First-principles data

With r2SCAN, we obtain for Ti₈C₃N [No. 186] a G-modulus of 87 GPa and an E of 223 GPa. With r2SCAN, we obtain for Zn₂InAsN₄ [No. 31] a G-modulus of 79 GPa and an E of 205 GPa. Calculations on MgHg₂CoTe₄ [No. 121] with r2SCAN yield a G-modulus of 15 GPa and an E of 40 GPa. Calculations on Ta₂Ru₃ [No. 62] with r2SCAN yield a G-modulus of 111 GPa and an E of 292 GPa. With r2SCAN+rVV10, we obtain for SbB₂O₂F₅ [No. 2] a G-modulus of 12 GPa and an E of 30 GPa. Calculations on CaMnGe [No. 129] with r2SCAN yield a G-modulus of 44 GPa and an E of 105 GPa. With r2SCAN+rVV10, we obtain for rock-salt SnTe a G-modulus of 32 GPa and an E of 78 GPa. In the lab, it shows a shear modulus of 19.7 GPa (ultrasonic pulse echo) and a Young's modulus of 51.2 GPa (ultrasonic pulse echo). With r2SCAN, we obtain for Ca6ZrSi4 [P-43m] a G-modulus of 15 GPa and an E of 40 GPa. Calculations on Mn₃CdN [No. 221] with r2SCAN yield a G-modulus of 84 GPa and an E of 206 GPa. Calculations on V₂O₅ [No. 150] with r2SCAN+rVV10 yield a G-modulus of 15 GPa and an E of 26 GPa. With r2SCAN, we obtain for Cs₂BaI₄ [No. 5] a G-modulus of 6 GPa and an E of 15 GPa. Calculations on double perovskite Ba₂ScSbO₆ with r2SCAN yield a G-modulus of 101 GPa and an E of 248 GPa. With r2SCAN+U, we obtain for Cu₃ZnFe₈O₁₆ [No. 1] a G-modulus of 58 GPa and an E of 157 GPa. Calculations on Ba₆AuScHf₂Ti₂O₁₈ [No. 139] with r2SCAN yield a G-modulus of 101 GPa and an E of 251 GPa. With r2SCAN, we obtain for Na₄WO₅ [No. 2] a G-modulus of 48 GPa and an E of 117 GPa. Calculations on BiVO4 [C2] with r2SCAN yield a G-modulus of 43 GPa and an E of 110 GPa. Calculations on Mg₂SiO₄ [No. 82] with r2SCAN yield a G-modulus of 43 GPa and an E of 113 GPa. When Mg2SiO4 (Pnma) is measured, the Young's modulus is 198 GPa (296 K, from the bulk modulus and Poisson's ratio measured by Chung). When Mg2SiO4 (gamma) is measured, the shear modulus is 119 GPa. With r2SCAN, we obtain for Th₂OsAl₃ [No. 194] a G-modulus of 47 GPa and an E of 124 GPa. With r2SCAN, we obtain for FeCoGa₂ [No. 123] a G-modulus of 77 GPa and an E of 196 GPa. With r2SCAN, we obtain for Be3P2 [I41/acd] a G-modulus of 77 GPa and an E of 182 GPa. With r2SCAN, we obtain for Ti₂V₅Al [No. 123] a G-modulus of 78 GPa and an E of 195 GPa. Calculations on KCN [Cc] with r2SCAN yield a G-modulus of 4 GPa and an E of 11 GPa. With r2SCAN, we obtain for Y₄RuCd [No. 216] a G-modulus of 26 GPa and an E of 69 GPa.